With DFT (PBEsol), we obtain for zinc blende GeC (+2% (001) biaxial strain) a ρ of 5.766 g cm⁻³, an average nearest-neighbour interatomic distance of 1.993 Å, a shortest Ge–X distance (X in the first shell) of 1.993 Å, a longest Ge–X distance (X = first-shell neighbor) of 1.993 Å and a strain component in the direction normal to (001) of -1.415 %.
With DFT (r2SCAN), we obtain for hcp Cd (+2.25% [11-20] uniaxial strain) an average volume per atom of 22.1 A^3/atom. Measurements on unstrained Cd (P63/mmc) find a volume of 21.59 Å³/atom (diffraction).
Calculations on Li2MgC2O6 (space group R-3) with DFT (PBEsol) yield a heat of formation of -2.04 eV atom⁻¹.
Calculations on monoclinic Ta3CN2 (space group C2/m) (+1% strain along the [100] axis, no transverse cell relaxation) with optB88-vdW yield a near-Fermi-level density of states (DOS, window half-width ≈ 0.4 eV) of 0.363 states/eV per atom.